Within DFT (PBEsol), ZnGePAs in P3m1, trigonal (remark: without LO-TO splitting) is found to have a top optical phonon of 365 cm-1. Within DFT-LDA, Ga<sub>4</sub>N in Pm-3m, cubic (remark: without LO-TO splitting) is found to have a top optical phonon of 263 cm-1. ScMg<sub>2</sub>TaS<sub>6</sub> in Fm-3m, cubic was studied in PET-OMat-S (machine-learned potential) (remark: without LO-TO splitting), where its top optical phonon equals 481 cm-1. Sn4ZnS5 in I4/mmm was studied in MACE-MPA-0 (machine-learned potential) (remark: without LO-TO splitting), where its top optical phonon equals 328 cm-1. YAlN<sub>2</sub> in P3m1, trigonal was studied in PET-OMat-S (machine-learned potential) (remark: without LO-TO splitting), where its top optical phonon equals 737 cm-1. GaAl2P3 in P3m1 was studied in DFT (PBE) (remark: without LO-TO splitting), where its top optical phonon equals 433 cm-1. In the lab, unstrained NaNO2 (ferroelectric, Imm2) shows a highest zone-centre phonon of 1320 cm⁻¹ (298 K, A1 internal mode nu1, only TO modes listed). Within DFT (PBE), NaNO2 in Imm2 (+0.8% uniaxial strain along [010]) (remark: without LO-TO splitting) is found to have a top optical phonon of 1289 cm-1. Within DFT (PBEsol), ordered Mg<sub>0.5</sub>Cd<sub>0.5</sub>S in R3m, rhombohedral ((0001) in-plane biaxial strain of +1%) (remark: without LO-TO splitting) is found to have a top optical phonon of 332 cm-1. Within PET-OMat-S (machine-learned potential), ordered Cd<sub>0.5</sub>Zn<sub>0.5</sub>S<sub>0.5</sub>Se<sub>0.5</sub> in P3m1, trigonal (under uniaxial strain of -2.4% in the [0001] direction, other dimensions fixed) (remark: without LO-TO splitting) is found to have a top optical phonon of 275 cm-1. CeAl<sub>4</sub> in I4/mmm, tetragonal was studied in DFT (PBEsol) (remark: without LO-TO splitting), where its top optical phonon equals 404 cm-1. ordered Sn<sub>0.125</sub>Si<sub>0.375</sub>Ge<sub>0.5</sub> in P-43m, cubic ((001) in-plane biaxial strain of -1%) was studied in MACE-MPA-0 (machine-learned potential) (remark: without LO-TO splitting), where its top optical phonon equals 308 cm-1. Within PET-OMAD-S (machine-learned potential), BaAlGe in P-6m2, hexagonal ((0001) in-plane biaxial strain of +2.25%) (remark: without LO-TO splitting) is found to have a top optical phonon of 304 cm-1. Experiment gives unstrained SnO2 (rutile, P42/mnm) a highest zone-centre phonon of 779.2 cm⁻¹ (powder, Raman). cassiterite (SnO<sub>2</sub>) ((110) in-plane biaxial strain of +1.5%) was studied in rigid-ion Morse (force field) (remark: without LO-TO splitting), where its top optical phonon equals 834 cm-1. Within PET-OMat-S (machine-learned potential), Au<sub>5</sub>CuSn<sub>6</sub> in P-3m1, trigonal (remark: without LO-TO splitting) is found to have a top optical phonon of 207 cm-1. In experiments on unstrained TaAs (non-centrosymmetric body-centred tetragonal, I41md), the highest zone-centre phonon is 260.9 cm⁻¹ (single crystal, 300 K, polarized Raman scattering). TaAs in I4<sub>1</sub>md, tetragonal ((001) in-plane biaxial strain of -1.5%) was studied in SevenNet-0+D3(BJ) (machine-learned potential) (remark: without LO-TO splitting), where its top optical phonon equals 237 cm-1. Al<sub>2</sub>AsBi in P3m1, trigonal was studied in DFT (PBE) (remark: without LO-TO splitting), where its top optical phonon equals 339 cm-1. ordered Cd<sub>0.5</sub>Zn<sub>0.5</sub>O in P3m1, trigonal ((0001) in-plane biaxial strain of +2%, no out-of-plane cell relaxation) was studied in DFT (PBE) (remark: without LO-TO splitting), where its top optical phonon equals 481 cm-1. In experiments on GaAs (P63mc), the highest zone-centre phonon is 267 cm⁻¹ (nanostructure, Raman scattering at room temperature). wurtzite GaAs in P6<sub>3</sub>mc, hexagonal (under uniaxial strain of +1.5% in the [0001] direction, other dimensions fixed) was studied in DFT (PBEsol) (remark: without LO-TO splitting), where its top optical phonon equals 265 cm-1. GaBAs2 in R3m was studied in DFT (PBEsol) (remark: without LO-TO splitting), where its top optical phonon equals 640 cm-1. InAlO<sub>3</sub> in R-3c, rhombohedral was studied in SevenNet-l3i5 (machine-learned potential) (remark: without LO-TO splitting), where its top optical phonon equals 697 cm-1. GaAlCO in P3m1 (+2.4% uniaxial strain along [0001]) was studied in MACE-MPA-0 (machine-learned potential) (remark: doubtful: it relaxed to a cell whose proportions differ from the given one's by over 8%; without LO-TO splitting), where its top optical phonon equals 650 cm-1. NbMoCo in Ima2, orthorhombic was studied in PET-OMat-S (machine-learned potential) (remark: without LO-TO splitting), where its top optical phonon equals 316 cm-1. GeSi2O6 in C2 (+2% uniaxial strain along [001], other dimensions held) was studied in rigid-ion Morse (force field) (remark: without LO-TO splitting), where its top optical phonon equals 1052 cm-1. Within MACE-MPA-0 (machine-learned potential), cubic ReO<sub>3</sub> (under uniaxial strain of +2% in the [001] direction, other dimensions fixed) (remark: without LO-TO splitting) is found to have a top optical phonon of 683 cm-1.